DFT results

* Hf2Fe2Ir2AlGa in P-4m2, #115, superlattice period 1 + 1: PET-OMat-S (machine-learned potential) shear modulus (Hill average) 93.59 GPa, Young's modulus (Hill average) 241.6 GPa, Poisson's ratio (Hill average) 0.291, longitudinal speed of sound in a polycrystal 4.872 km/s, transverse speed of sound in a polycrystal 2.647 km/s, elastic Debye temperature 358.4 K
* Ta3Nb3GaPt in R3, #146, superlattice period 1 + 1: PET-OMAD-S (machine-learned potential) shear modulus (Hill average) 74.21 GPa, Young's modulus (Hill average) 196.2 GPa, highest zone-centre vibration of the computed cell 249.4 cm⁻¹, Poisson's ratio (Hill average) 0.322, longitudinal speed of sound in a polycrystal 4.598 km/s, transverse speed of sound in a polycrystal 2.356 km/s
* InBiTe2 in R-3m: PET-OMAD-S+D3(BJ) (machine-learned potential) shear modulus (Hill average) 17.76 GPa, Young's modulus (Hill average) 46.88 GPa, elastic constant C11 74.01 GPa, elastic constant C12 25.08 GPa, elastic constant C13 39.64 GPa, elastic constant C33 43.39 GPa
* Ca2MoWO8 in I-4, #82, superlattice period 1 + 1: PET-OMat-S (machine-learned potential) shear modulus (Hill average) 27.86 GPa, Young's modulus (Hill average) 74.18 GPa, highest zone-centre vibration of the computed cell 857.3 cm⁻¹, Poisson's ratio (Hill average) 0.331, longitudinal speed of sound in a polycrystal 4.702 km/s, transverse speed of sound in a polycrystal 2.361 km/s
* Nb2NiPt in Pmm2, #25, superlattice period 1 + 1: PET-OMat-S (machine-learned potential) shear modulus (Hill average) 66.44 GPa, Young's modulus (Hill average) 179.9 GPa, highest zone-centre vibration of the computed cell 219.7 cm⁻¹, Poisson's ratio (Hill average) 0.353, longitudinal speed of sound in a polycrystal 5.012 km/s, transverse speed of sound in a polycrystal 2.385 km/s
* zinc-blende ZnSe in F-43m, #216: DFT (PBEsol) shear modulus (Hill average) 28.82 GPa, Young's modulus (Hill average) 75.39 GPa, elastic constant C11 89.38 GPa, elastic constant C12 53.51 GPa, elastic constant C44 39.61 GPa, Poisson's ratio (Hill average) 0.308; vs experiment: shear modulus = 28.9 GPa (polycrystal, ultrasonic pulse-echo overlap), Young's modulus = 70 GPa, C11 = 89.5 GPa (cubic, single crystal, 300 K, ultrasonic), C12 = 48.81 GPa (cubic, single crystal, 298 K), C44 = 39.84 GPa (cubic, single crystal, 300 K, ultrasonic), Poisson's ratio = 0.28 (zinc blende)
* zinc-blende mercury selenide in F-43m, #216: DFT (PBEsol) shear modulus (Hill average) 14.46 GPa, Young's modulus (Hill average) 39.67 GPa, elastic constant C11 61.53 GPa, elastic constant C12 46.46 GPa, elastic constant C44 22.33 GPa, Poisson's ratio (Hill average) 0.372; vs experiment: shear modulus = 14.8 GPa (isotropic average of measured elastic constants), C11 = 62.2 GPa (zinc blende, 292 K, ultrasound), C12 = 43.1 GPa (single crystal, 298 K), C44 = 22.7 GPa (zinc blende, 292 K, ultrasound), Poisson's ratio = 0.361 (isotropic average of measured elastic constants)
* LiNbO3-type magnesium titanate: rigid-ion Morse (force field) shear modulus (Hill average) 103.7 GPa, Young's modulus (Hill average) 264.3 GPa, elastic constant C11 344.7 GPa, elastic constant C12 127.0 GPa, elastic constant C13 119.3 GPa, elastic constant C33 333.0 GPa
* WFe3 in Cmcm, #63: PET-OMat-S (machine-learned potential) shear modulus (Hill average) 68.86 GPa, Young's modulus (Hill average) 184.7 GPa, highest zone-centre vibration of the computed cell 271.4 cm⁻¹, Poisson's ratio (Hill average) 0.341, longitudinal speed of sound in a polycrystal 4.942 km/s, transverse speed of sound in a polycrystal 2.425 km/s
* Cd2SeS in P3m1, 2 + 2 superlattice: r2SCAN meta-GGA shear modulus (Hill average) 15.65 GPa, Young's modulus (Hill average) 42.93 GPa, Poisson's ratio (Hill average) 0.372, longitudinal speed of sound in a polycrystal 3.867 km/s, transverse speed of sound in a polycrystal 1.746 km/s, elastic Debye temperature 195.0 K
* La2Lu2SiGeO in P4/mmm, #123, superlattice period 2 + 2: SevenNet-l3i5 (machine-learned potential) shear modulus (Hill average) 33.18 GPa, Young's modulus (Hill average) 89.09 GPa, Poisson's ratio (Hill average) 0.342, longitudinal speed of sound in a polycrystal 4.266 km/s, transverse speed of sound in a polycrystal 2.088 km/s, elastic Debye temperature 244.8 K
* InBiTeSe in P3m1, #156, superlattice period 3 + 3: r2SCAN meta-GGA shear modulus (Hill average) 21.54 GPa, Young's modulus (Hill average) 53.02 GPa, Poisson's ratio (Hill average) 0.231, longitudinal speed of sound in a polycrystal 2.949 km/s, transverse speed of sound in a polycrystal 1.744 km/s, elastic Debye temperature 182.9 K